| formula | space group | system | functional | V/N [A^3/atom] | expt. |
|---|---|---|---|---|---|
| Hg2SnSiAs4 | I-4 | -1% biaxial strain in the (001) plane | Hartree-Fock+SOC | 27 | - |
| In₄NSb₂As | Pmm2 | - | vdW-DF-cx | 28 | - |
| Hf₃InN | Pm3̄m | - | PET-OMat-S (machine-learned potential) | 18 | - |
| ordered AuIn₀.₅Ga₀.₅Te₂ | I4̄2m | - | MACE-MPA-0 (machine-learned potential) | 33 | - |
| Ti6Nb2VZn3 | Cmmm | - | PBEsol | 16 | - |
| C₂H₃AuClN | P2₁/m | - | r²SCAN+D3(BJ) | 14 | - |
| Hg₂ZnTe₃ | Imm2 | - | PBEsol+D3(BJ) | 31 | - |
| AlB2-type calcium disilicide | P6/mmm | at p = 10 GPa | LDA | 17 | CaSi2 (P-3m1) at ambient pressure: volume 22.25 Å³/atom (diffraction) |
| TiMg₂ | P6/mmm | - | PBEsol | 20 | - |
| Ga₄AlBN₆ | R3 | at p = 8 GPa | r²SCAN+D4 | 10 | - |
| Ga₃N₂P | I4̄m2 | - | PBEsol | 14 | - |
| Zn₇Sb | P6̄m2 | - | MACE-MPA-0 (machine-learned potential) | 18 | - |
| Ta3VN2 | P3m1 | - | PET-OMat-S (machine-learned potential) | 13 | - |
| SrMgTe₂ | R3̄m | - | r²SCAN0 | 31 | - |
| α-titanium | P6₃/mmc | +1% [0001] uniaxial strain | HSE06 | 17 | unstrained Ti (P63/mmc): volume 17.66 Å³/atom (diffraction) |
| ordered Cd₀.₂Hg₀.₂Zn₀.₆S | R3m | - | Stillinger-Weber (force field) | 22 | - |
| LiCaSb | P4/nmm | - | PET-MAD-S 1.6 (machine-learned potential) | 25 | - |
| CsAgTe | P-6m2 | - | vdW-DF3-opt2 | 37 | - |
| InGa₂Te₂Se | Cm | biaxially strained by +3% in the (001) plane | r²SCAN+D3(BJ) | 32 | - |
| AgCd₂AlS₄ | I4̄2m | - | r2SCAN | 23 | - |
| TiPtS₂Se₂ | P3̄m1 | at p = 1.5 GPa | r²SCAN+D3(BJ) | 20 | - |
| Re₃Sn | Pm3̄n | - | HSE06 | 16 | - |
| Ti₂NbSi₂ | P4/mbm | -1.5% [110] uniaxial strain | OFR2 | 15 | - |
| ordered Mg₀.₅Cd₀.₂₅Zn₀.₂₅S | Cm | - | HSE06 | 23 | - |